Compound; Space group; Theory; Calculated bandgap [eV]; expt.
Ba2Zn2Sb3; C2/m, #12; DFT-HSE06; 0.27; -
Sr2RhAu3In4; P-4m2, #115; DFT-r2SCAN; 0.00; -
Ca2Pb; Pnma, #62; DFT-HSE06; 0.36; band gap 0.46 eV (temperature dependence of resistivity)
SbSe; C2/m, #12; DFT-HSE06; 0.00; -